| Crystal | Space group | Case | Method | Remark | Result | lab value |
|---|---|---|---|---|---|---|
| stannite-type Cu2NiSnS4 | - | - | PBE | - | density 4.631 g/cm³; mean distance to the nearest neighbour 2.279 Å; lattice constant a 5.381 Å; lattice constant c 10.72 Å; mean distance from the Ni site to its 4 nearest neighbours 2.225 Å | - |
| CoCuAl | P3m1 | on the lattice of CoAgAl | PBE | - | density of states within about 0.2 eV of the Fermi level 0.800 states/eV per atom; mean Fermi velocity 2.662 10⁵ m/s; spin polarisation near the Fermi level -47.16 %; largest spin moment on one atom 1.340 μB | - |
| CsBiO2 | C2/c | - | PET-OMAD-S (machine-learned potential) | without LO-TO splitting | top optical phonon 532 cm⁻¹ | - |
| Fe3NiB2 | Cmcm | biaxially strained by +1% in the (001) plane | PBEsol | - | volume 9 Å³ per atom | - |
| Al8Te2Se3S3 | Cm | - | PBE0@PBE | - | calculated band gap 2.5 eV | - |
| InGaAs2 | P3m1 | - | PBE | - | volume 27 Å³ per atom | - |
| Eu6Os8Zn15 | Fm-3m | - | PBE+U | - | calculated gap between filled and empty bands at the mesh's k-points, which can be wider than the band gap (0 if under 0.1 eV) 0.00 eV | - |
| Ta5TiC6 | Cmmm | +1.5% [100] uniaxial strain, lateral dimensions fixed | PBEsol | doubtful | density of states within about 0.4 eV of the Fermi level 0.309 states/eV per atom | - |
| Li2PdO2 | Immm | biaxially strained by +3% in the (100) plane | PBE | - | energy relative to the unstrained cell 8.533 meV/atom; mean in-plane stress, positive in tension 4.422 GPa | - |
| Ti6ZnSn | P-6m2 | - | PBEsol | doubtful | elastic constant C44 47.86 GPa; Poisson's ratio (Hill average) 0.318; longitudinal speed of sound in a polycrystal 5.681 km/s; transverse speed of sound in a polycrystal 2.934 km/s; elastic Debye temperature 383.9 K | - |
| CoPtGeSi | Pmn2_1 | - | PBEsol | - | volume 14 Å³ per atom | - |
| K2AgSbBr6 | Fm-3m | - | LAK | - | mean electron mass 0.29 electron masses | - |
| hexagonal InN | - | +0.75% axial strain in the [1-100] direction | PET-OMat-S (machine-learned potential) | - | volume 16 Å³ per atom | unstrained InN (P63mc): volume 15.39 Å³/atom (diffraction) |
| BaZrO3 | Cmmm | lattice fixed to that of PbZrO3 | LDA | - | calculated smallest direct gap 3.176 eV | unstrained BaZrO3 (cubic perovskite, Pm-3m): smallest direct gap 4.86 eV (UV-visible transmittance) |
| ZnMnS2 | Cm | - | AM05 | - | net moment 0.0 μB per atom | - |
| Li2FeNiO4 | I-4m2 | - | PBEsol | - | spin polarisation near the Fermi level -48.44 %; largest spin moment on one atom 2.759 μB | - |
| beta-SiC | - | - | PBE | - | bulk modulus 214 GPa | bulk modulus 225 GPa (cubic) |
| CrMoN2 | P-3m1 | lattice fixed to that of NbMoN2 | r²SCAN | - | density of states within about 0.2 eV of the Fermi level 0.493 states/eV per atom; spin polarisation near the Fermi level 10.75 %; largest spin moment on one atom 2.756 μB | - |
| CuAl2Se4 | Fd-3m | - | PBEsol | - | density 5.091 g/cm³; mean distance to the nearest neighbour 2.416 Å; lattice constant a 10.42 Å; mean distance from the Al site to its 6 nearest neighbours 2.543 Å | - |
| IrCoPtSi6 | P3m1 | 4.5 GPa | LDA | - | density of states within about 0.2 eV of the Fermi level 0.252 states/eV per atom | - |
| Ga2AlP2As | P3m1 | - | r2SCAN+D4 | - | volume 21 Å³ per atom | - |
| GdNbO4 | I4_1/amd | - | HSE06 | - | largest spin moment on one atom 6.845 μB | - |
| BaGaGeH | P3m1 | biaxially strained by +3% in the (11-20) plane | PBE | - | volume 23 Å³ per atom | - |
| Ga3As2Sb | Cm | - | SevenNet-0 (machine-learned potential) | - | energy of formation -0.3 eV per atom | - |
| IrRhCo8 | P3m1 | biaxially strained by +1.5% in the (0001) plane | PBE | - | strain normal to the (0001) plane -0.887 % | - |
| HfNbN2 | Pmmn | - | r²SCAN | doubtful: it includes the strain energy of another functional's geometry | energy of formation -1.7 eV per atom | - |
| GaAlO3 | R32 | - | r²SCAN | - | bulk modulus 246 GPa | - |
| MnPtAs | P4_2/mmc | - | rev-vdW-DF2 | - | energy of formation -0.1 eV per atom | - |
| InAlO3 | C2/m | - | SevenNet-0 (machine-learned potential) | - | volume 11 Å³ per atom | - |
| CdI2-type SnSe2 | - | - | PBE+D3(BJ) | - | calculated band gap 0.3 eV | band gap 1.0 eV |
| AgGa | Pm-3m | - | PBEsol | - | density of states within about 0.2 eV of the Fermi level 0.359 states/eV per atom; mean Fermi velocity 11.54 10⁵ m/s | - |
| Nb2O5 | Pbam | +0.5% axial strain in the [010] direction | PBEsol | - | hole mass (harmonic mean over directions) 4.528 m_e; energy relative to the unstrained cell 0.047 meV/atom; uniaxial stress, positive in tension 0.135 GPa | - |